{"compound": "Pd4AuAgSn4", "space_group": "No. 6", "method": "DFT (LDA)", "formation energy per atom [eV/atom]": -0.4}
{"compound": "TiTa5Ru6", "space_group": "No. 10", "system": "under biaxial strain of -2% in the (010) plane", "method": "DFT-r2SCAN", "longest Ru–X distance (X = first-shell neighbor) [Å]": 3.080, "relative change in the (010) interplanar spacing [%]": 2.024}
{"compound": "TiCoSi", "space_group": "No. 189", "method": "DFT-PBEsol", "V/N [Å3/atom]": 13}
{"compound": "ordered GeSe0.8Te0.2", "space_group": "No. 12", "method": "DFT-PBEsol", "V/N [Å3/atom]": 22}
{"compound": "HfZr4Ti3Si8", "space_group": "No. 6", "method": "DFT-PBE", "a-axis lattice constant [Å]": 6.832, "lattice parameter b [Å]": 3.741, "c lattice constant [Å]": 10.42, "volumetric mass density [g/cm3]": 5.683, "nearest-neighbor distance averaged over all atoms [Å]": 2.558, "lattice parameter β (conventional cell) [degrees]": 90.23}
{"compound": "B5NP4", "space_group": "No. 8", "system": "[010] axis strained uniaxially by -3%", "method": "GFN1-xTB (tight binding)", "harmonic mean of the directional hole effective masses [mₑ]": 0.294, "elastic strain energy [meV/atom]": 10.93, "σ_uniaxial (tensile > 0) [GPa]": -11.38}
{"compound": "ZB InP", "system": "under biaxial strain of -3% in the (001) plane", "experimental value": "unstrained InP (zinc blende, F-43m): highest zone-centre phonon 305 cm⁻¹ (single crystal, 300 K, Raman scattering)", "method": "Vashishta (force field)", "remark": "without LO-TO splitting", "highest-frequency Γ mode without LO–TO splitting [1/cm]": 334}
{"compound": "ordered PbS0.5Te0.5", "space_group": "No. 12", "system": "[001] axis strained uniaxially by +1.5%", "method": "PET-OMat-S (machine-learned potential)", "elastic strain energy [meV/atom]": 0.954, "σ_uniaxial (tensile > 0) [GPa]": 0.651}
{"compound": "KLaZr2O6", "space_group": "No. 25", "system": "pressurized to 2 GPa", "method": "DFT-PBEsol", "V/N [Å3/atom]": 14}
{"compound": "RuRh", "space_group": "R-3m", "method": "DFT-PBEsol", "V/N [Å3/atom]": 13}
{"compound": "Ba2HgZnO4", "space_group": "No. 123", "system": "under biaxial strain of +2% in the (001) plane", "method": "DFT-PBE", "remark": "doubtful: the gap is so narrow that the bands may be crossed or inverted", "theoretical energy gap [eV]": 0.1}
{"compound": "ordered Ge0.375Si0.625", "space_group": "No. 6", "method": "GFN1-xTB (tight binding)", "V/N [Å3/atom]": 23}
{"compound": "GeBiGaS4", "space_group": "I-4m2", "system": "at 0.5 GPa", "method": "DFT-PBE", "V/N [Å3/atom]": 22}
{"compound": "K4HfCO6", "space_group": "No. 44", "method": "B3LYP", "theoretical min. direct gap [eV]": 5.279}
{"compound": "Cu2GaAl2", "space_group": "No. 156", "method": "DFT-PBEsol", "formation energy per atom [eV/atom]": -0.1}
{"compound": "ζ-Fe2N-type W2C", "system": "under biaxial strain of -2.4% in the (001) plane", "experimental value": "unstrained W2C (orthorhombic, Pbcn): band gap 0 eV (metallic, no gap)", "method": "PW91", "theoretical energy gap [eV]": 0.0}
{"compound": "HfW3S4O4", "space_group": "No. 65", "system": "under biaxial strain of +0.75% in the (001) plane", "method": "DFT-PBE", "electronic density of states near the Fermi level (within about 0.4 eV) [states/eV per atom]": 0.399, "elastic strain energy [meV/atom]": 1.547, "average in-plane normal stress (+ tensile, − compressive) [GPa]": 2.383}
{"compound": "Si3Ge2Sn", "space_group": "No. 44", "system": "under biaxial strain of -0.5% in the (001) plane", "method": "DFT-PBE", "a-axis lattice constant [Å]": 4.041, "lattice parameter b [Å]": 4.047, "c lattice constant [Å]": 17.36, "volumetric mass density [g/cm3]": 4.074, "nearest-neighbor distance averaged over all atoms [Å]": 2.454, "shortest Sn–X distance (X in the first shell) [Å]": 2.577}
{"compound": "CuInO2", "space_group": "No. 33", "method": "DFT (LDA)", "remark": "doubtful: it includes the strain energy of another functional's geometry", "formation energy per atom [eV/atom]": -1.1}
{"compound": "MgGeN2", "space_group": "No. 156", "system": "under biaxial strain of +0.5% in the (0001) plane", "experimental value": "MgGeN2 (Pna21): band gap 4.28 eV (film, optical transmittance)", "method": "GW (G0W0@PBE)", "theoretical min. direct gap [eV]": 1.217}
{"compound": "In2Al2SbAs3", "space_group": "No. 160", "method": "DFT-PBEsol", "V/N [Å3/atom]": 27}
{"compound": "HfZr2O6", "space_group": "No. 164", "system": "pressurized to 2 GPa", "method": "HSE06@PBE", "theoretical min. direct gap [eV]": 5.572}
{"compound": "HfMo2ReS8", "space_group": "No. 156", "system": "[0001] axis strained uniaxially by -3%", "method": "PBE+D3(BJ)", "a-axis lattice constant [Å]": 3.261, "c lattice constant [Å]": 23.07, "volumetric mass density [g/cm3]": 6.355, "nearest-neighbor distance averaged over all atoms [Å]": 2.430, "shortest S–X distance (X in the first shell) [Å]": 2.385, "longest S–X distance (X = first-shell neighbor) [Å]": 2.501}
{"compound": "GaBAsSb", "space_group": "No. 25", "method": "PET-OMat-S (machine-learned potential)", "remark": "without LO-TO splitting", "highest-frequency Γ mode without LO–TO splitting [1/cm]": 534}
{"compound": "Ga3Al3NAs5", "space_group": "No. 6", "system": "[001] axis strained uniaxially by -1.2%", "method": "GFN1-xTB (tight binding)", "elastic strain energy [meV/atom]": 0.859, "σ_uniaxial (tensile > 0) [GPa]": -1.115}
{"compound": "V3TaNb2C6", "space_group": "No. 174", "method": "DFT-r2SCAN", "electronic density of states near the Fermi level (within about 0.4 eV) [states/eV per atom]": 0.463}
{"compound": "W3SnS7Se", "space_group": "No. 156", "method": "MACE-MPA-0 (machine-learned potential)", "remark": "doubtful: it includes the strain energy of another functional's geometry", "formation energy per atom [eV/atom]": -0.5}
{"compound": "ordered MoS1.5Se0.5", "space_group": "No. 156", "system": "applied [11-20]–[0001] shear of +1.2%", "experimental value": "MoS1.5Se0.5 (alloy, P63/mmc): optical gap 1.79 eV (1 layer, photoluminescence)", "method": "GW (G0W0@PBE)", "theoretical energy gap [eV]": 1.1}
{"compound": "In2SbP", "space_group": "P-4m2", "system": "on the lattice of In2AsP", "method": "PET-OMAD-S (machine-learned potential)", "remark": "without LO-TO splitting", "highest-frequency Γ mode without LO–TO splitting [1/cm]": 336}
{"compound": "CdZnGe", "space_group": "No. 187", "system": "pressurized to 8 GPa", "method": "DFT (LDA)", "electronic density of states near the Fermi level (within about 0.2 eV) [states/eV per atom]": 0.349}
{"compound": "CoNiGe2Si2", "space_group": "No. 166", "system": "applied [1-100]–[0001] shear of +2.25%", "method": "DFT-PBEsol", "nearest-neighbor distance averaged over all atoms [Å]": 2.343, "shortest Ge–X distance (X in the first shell) [Å]": 2.328, "longest Ge–X distance (X = first-shell neighbor) [Å]": 2.403}
{"compound": "BP", "system": "2D sheet", "method": "RPBE", "lowest optical-branch frequency at the BZ center (negative for an imaginary mode) [1/cm]": 258.8}